Within PET-OMAD-S (machine-learned potential), TiNbCN [R-3m] is found to have a V/N of 10.2 Å³/atom.

RbLaHgBr6 [P312, #149] (1 GPa) was studied in r2SCAN, where its V/N equals 37.2 Å³/atom.

BaMgIn3 [I-4m2, #119] (+1% equibiaxial strain in (001)) was studied in r2SCAN, where its V/N equals 29.9 Å³/atom.

Sc3CuRh2Ga3 [P-62m, #189] was studied in r2SCAN, where its V/N equals 16.4 Å³/atom.

Within PBEsol, KCdP [P-6m2, #187] is found to have a V/N of 27.6 Å³/atom.

Within r2SCAN+rVV10, C40 vanadium disilicide [P6222, #180] is found to have a V/N of 12.4 Å³/atom. In experiments on it, the volume is 12.82 Å³/atom (diffraction).

BiRhI6 [C2] (-2.25% uniaxial strain along [100]) was studied in rVV10, where its V/N equals 38.3 Å³/atom.

Within r2SCAN, FrRhF6 [R-3, #148] (remark: doubtful: two programs disagree under PBEsol) is found to have a V/N of 18.3 Å³/atom.

sodium fluoride [P63/mmc, #194] was studied in PBEsol+D3, where its V/N equals 14.8 Å³/atom. As measured, NaF (Fm-3m) has a volume of 12.49 Å³/atom (341 K, diffraction).

Within PBEsol, Ag3In [Pmm2, #25] is found to have a V/N of 17.8 Å³/atom. In the lab, Ag3In (Pm-3m) shows a volume of 17.79 Å³/atom (diffraction).

Ba3SrGa4Si4 [P-6m2, #187] was studied in HISS, where its V/N equals 25.9 Å³/atom.

Al2NP [P3m1, #156] (1.5 GPa) was studied in HSE06, where its V/N equals 14.7 Å³/atom.

Within PET-OMat-S (machine-learned potential), In3Pb [Pm-3m, #221] is found to have a V/N of 28.9 Å³/atom.

Rb2GeAs2 [Ibam, #72] was studied in HSE06, where its V/N equals 34.1 Å³/atom.

Within optPBE-vdW, Cu2Sn2AsBiSb2 [C2, #5] is found to have a V/N of 29.5 Å³/atom.

K3TeH [Pm-3m] was studied in LDA, where its V/N equals 27.6 Å³/atom.

SnGe3S2Se2 [R3m, #160] (1.5 GPa) was studied in HSE06, where its V/N equals 22.4 Å³/atom.

Within r2SCAN, Heusler MnRu2Sb is found to have a V/N of 14.9 Å³/atom.

Within rVV10, NbIO4F2 [P1, #1] is found to have a V/N of 15.0 Å³/atom.

TaNb5N6 [P-62m, #189] was studied in rev-vdW-DF2, where its V/N equals 10.6 Å³/atom.

Within GFN1-xTB (tight binding), 2H-silicon carbide (uniaxial strain ∥ [0001]: -4.5%) is found to have a V/N of 11.0 Å³/atom. In the lab, unstrained SiC (P63mc) shows a volume of 10.34 Å³/atom (diffraction).

Within Hartree-Fock, Cu2HgZrSe2Te2 [Fmm2, #42] is found to have a V/N of 32.8 Å³/atom.

Within HSE06, In2Al2N3P [Cm, #8] is found to have a V/N of 15.0 Å³/atom.

Within PET-OMAD-S (machine-learned potential), AgAl3As2Se2 [P-4m2, #115] is found to have a V/N of 23.5 Å³/atom.

Within PET-MAD-S 1.6+D3(BJ) (machine-learned potential), AgCd2AlTe4 [I-42m, #121] (3 GPa) is found to have a V/N of 30.4 Å³/atom.

Within AM05, SrRhP [P-6m2, #187] is found to have a V/N of 21.0 Å³/atom.

Within PBEsol, Sn4AsI5 [C2/m] is found to have a V/N of 35.9 Å³/atom.

Within PET-OMat-S (machine-learned potential), Zn6TiO8 [Fm-3m, #225] is found to have a V/N of 10.8 Å³/atom.

Within PET-OMat-S (machine-learned potential), InB3P2Sb2 [C2, #5] is found to have a V/N of 17.9 Å³/atom.

Within SCAN+rVV10, V6PtNi [Pm-3] is found to have a V/N of 12.8 Å³/atom.

Within LDA, NiAs-type titanium arsenide (2 GPa) is found to have a V/N of 16.5 Å³/atom.

hexagonal tungsten carbide (-1.5% equibiaxial strain in (11-20)) was studied in PET-MAD-S 1.6 (machine-learned potential), where its V/N equals 10.3 Å³/atom. Measurements on unstrained WC (P-6m2) find a volume of 10.38 Å³/atom (300 K, diffraction).